Simulation summary

1. NaSbTe2 (R-3m): CHGNet 0.3.0 (machine-learned potential) (remark: without LO-TO splitting) highest optical phonon frequency at Γ 87 cm^-1
2. CsCl-type LiPd (#221), +2% biaxial strain in the (001) plane: PET-OMAD-S (machine-learned potential) (remark: without LO-TO splitting) highest optical phonon frequency at Γ 384 cm^-1
3. YbC$_6$ (#194), -1.5% biaxial strain in the (0001) plane: DFT (PBEsol) (remark: without LO-TO splitting) highest optical phonon frequency at Γ 1584 cm^-1 [experimental value: unstrained YbC6 (stage-1 graphite intercalation compound, P63/mmc): highest zone-centre phonon 1515 cm⁻¹ (300 K, micro-Raman)]
4. PbTiO3 (Amm2): SevenNet-l3i5 (machine-learned potential) (remark: without LO-TO splitting) highest optical phonon frequency at Γ 588 cm^-1 [experimental value: PbTiO3 (tetragonal, P4mm): highest zone-centre phonon 794 cm⁻¹ (single crystal, A1(LO3) mode, Raman)]